How well do first-principles methods describe CH4EuNaO7P2 (P21/c)?

Volume
- lab: 10.44 Å³/atom (100 K, diffraction)
- calculated, r2SCAN+rVV10: 10.31 Å³/atom